Q: What does hybrid DFT (HSE06) give for trigonal Li<sub>3</sub>Zr<sub>4</sub>As<sub>5</sub> (P-3m1)?
A: The theoretical bandgap is 0.00 eV.

Q: What does r2SCAN+U give for orthorhombic Tl<sub>3</sub>CrO<sub>4</sub> (Imm2)?
A: The theoretical bandgap is 0.00 eV.

Q: What does r2SCAN+U give for orthorhombic CoMnI<sub>4</sub> (P222<sub>1</sub>)?
A: The theoretical bandgap is 2.50 eV.

Task: estimate the DD-r2SCANH with spin-orbit coupling result for rhombohedral TlGaO<sub>2</sub> (R32).
Answer: theoretical bandgap 3.88 eV

Q: What does hybrid DFT (HSE06) give for tetragonal BaSrZr<sub>2</sub>O<sub>6</sub> (P4/mmm)?
A: The theoretical bandgap is 4.77 eV.

Experimentally, BaSF (C2/m) has a band gap of 2.7 eV (optical reflectance).
Q: What does hybrid DFT (HSE06) give for monoclinic BaSF (C2/m)?
A: The theoretical bandgap is 3.65 eV.

Task: estimate the DFT (r2SCAN) result for hexagonal NaCoSnO<sub>4</sub> (P-6).
Answer: theoretical bandgap 1.83 eV

Q: What does r2SCAN+rVV10 give for RuOF2 (Pm)?
A: The theoretical bandgap is 0.79 eV.

Task: estimate the rev-vdW-DF2 result for tetragonal MgGa<sub>2</sub>Te<sub>4</sub> (I-42m).
Answer: theoretical bandgap 0.44 eV

Task: estimate the GW (G₀W₀@r2SCAN) result for rhombohedral InRh(BO<sub>3</sub>)<sub>2</sub> (R-3) (start: r²SCAN).
Answer: theoretical bandgap 4.24 eV

Q: What does hybrid DFT (HSE06) give for orthorhombic Na<sub>4</sub>P<sub>2</sub>S<sub>7</sub> (Fmm2)?
A: The theoretical bandgap is 3.30 eV.

As measured, NiTa3S6 (P6322) has a band gap of 0 eV (metallic, no gap).
Task: estimate the r2SCANh result for monoclinic NiTa<sub>3</sub>S<sub>6</sub> (Cm).
Answer: theoretical bandgap 0.00 eV